Calculated properties

When rhombohedral scandium aluminate (R3c, rhombohedral) (-3.6% [0001] uniaxial strain) is calculated with GW (G0W0@PBE), the calculated lowest direct bandgap is 7.224 eV.
We ran LDA (VWN) on InGaAl2N4 (P-42m) and found that its calculated lowest direct bandgap is 1.948 eV.
Experiment gives unstrained WSe2 (2H, P63/mmc) a smallest direct gap of 1.73 eV. When 2H-WSe2 (P63/mmc) (-3% uniaxial strain along [0001]) is calculated with GFN1-xTB (tight binding), the calculated lowest direct bandgap is 1.883 eV.
When orthorhombic BaTeF6 (Fdd2, orthorhombic) (+2% [010] uniaxial strain) is calculated with HSE06@PBE, the calculated lowest direct bandgap is 7.185 eV.
When monoclinic InGa2Al2As5 (Cm, monoclinic) (+2% biaxial strain parallel to (001), zero out-of-plane strain) is calculated with HSE06@PBE, the calculated lowest direct bandgap is 1.179 eV.
We ran HSE06@PBE on a two-dimensional crystal of stannous oxide (uniaxial ε = +3% along the shortest lattice translation) and found that its calculated lowest direct bandgap is 4.128 eV.
When BaPbZr2O6 (Pmm2) (+0.8% uniaxial strain along [001]) is calculated with PBEsol, the calculated lowest direct bandgap is 3.564 eV.
Measurements on In2Ge2O7 (C2/m) find a band gap of 4.43 eV. When thortveitite-type indium germanate is calculated with GW (G0W0@PBE), the calculated lowest direct bandgap is 3.233 eV.
Experiment gives unstrained HfO2 (monoclinic, P21/c) a smallest direct gap of 5.61 eV (powder, 300 K, diffuse reflectance). We ran HSE06@PBE on monoclinic HfO2 (P21/c) (+3% biaxial strain in the (001) plane, other dimensions held) and found that its calculated lowest direct bandgap is 5.869 eV.
We ran PBE0 on trigonal MgCdZnO3 (P3m1, trigonal) (-1.5% [1-100] uniaxial strain) and found that its calculated lowest direct bandgap is 3.196 eV.
When monoclinic MgGeTe3 (Pm, monoclinic) (+2.4% biaxial strain parallel to (001), zero out-of-plane strain) is calculated with PBE0, the calculated lowest direct bandgap is 1.648 eV.
We ran HSE06@PBE on orthorhombic zirconium(IV) sulfide (Pca21, orthorhombic) (-1.5% [100] uniaxial strain) and found that its calculated lowest direct bandgap is 2.141 eV.
In the lab, GaAs (sphalerite, F-43m) shows a band gap of 1.42 eV (298 K). We ran revTPSS on 2H-gallium(III) arsenide and found that its calculated lowest direct bandgap is 0.577 eV.
We ran HSE06@PBE on rhombohedral Zn2HfSnO6 (R3, rhombohedral) (at 8 GPa) and found that its calculated lowest direct bandgap is 4.853 eV.
We ran r2SCAN on Mg3ZnSe4 (P4/mmm) and found that its calculated lowest direct bandgap is 1.384 eV.
We ran PBEsol on Hf3TiO8 (P2/m) and found that its calculated lowest direct bandgap is 2.382 eV.
When cubic NbCoSn (F-43m, cubic) (+1.5% biaxial strain parallel to (001), zero out-of-plane strain) is calculated with r2SCAN, the calculated lowest direct bandgap is 1.498 eV.
When trigonal TiSiC2 (P3m1, trigonal) is calculated with PBE, the calculated lowest direct bandgap is 1.090 eV.
We ran HSE06@PBE on rhombohedral lead metaniobate (R3, rhombohedral) and found that its calculated lowest direct bandgap is 4.605 eV.
Measurements on AgGaS2 (I-42d) find a band gap of 2.64 eV (300 K, direct, absorption). When chalcopyrite AgGaS2 (I-42d) is calculated with LAK, the calculated lowest direct bandgap is 1.975 eV.
We ran HSE06@PBE on monoclinic CdZnCl2Br2 (Cm, monoclinic) (+3% (100) biaxial strain) and found that its calculated lowest direct bandgap is 4.177 eV.
We ran LAK on tetragonal Pb4SnSe5 (I4/mmm, tetragonal) and found that its calculated lowest direct bandgap is 0.513 eV.
We ran mBJ on rhombohedral InAlO3 (R32, rhombohedral) (-2.25% (11-20) biaxial strain) and found that its calculated lowest direct bandgap is 4.453 eV.
When a two-dimensional crystal of NbOBrI (+0.75% in-plane biaxial strain) is calculated with PBEsol, the calculated lowest direct bandgap is 0.910 eV.